| compound | symmetry | theory | average volume per atom [Å³ per atom] | experiment |
|---|---|---|---|---|
| Ti3MoAl2 | P4/mmm | DFT (r2SCAN) | 16.1 | - |
| Nb2S8TaZr | P3m1 | optPBE-vdW | 21.2 | - |
| Cd3MgPd2 | P6/mmm | r2SCAN+SOC | 20.1 | - |
| Zn3Se2Te | Pmm2 | DFT (r2SCAN) | 24.6 | - |
| Zr3SnO8 | P-43m | PET-OMat-S (machine-learned potential) | 11.5 | - |
| fcc Cu | - | DFT (LDA) | 10.9 | volume 11.50 Å³/atom (diffraction) |
| CrNb2Ti | P4/mmm | hybrid DFT (HSE06) | 16.0 | - |
| Ga4HfSc3Ta4 | I4mm | PET-OMat-S (machine-learned potential) | 19.5 | - |
| Br5K2Sb | C2 | DFT-PBEsol | 41.4 | - |
| AuGaSc2 | Fm-3m | PET-OMAD-S (machine-learned potential) | 18.7 | - |
| Cu6SbSn | Fm-3m | TPSS | 14.2 | - |
| Sc2Se2Te | Immm | SevenNet-0 (machine-learned potential) | 27.4 | - |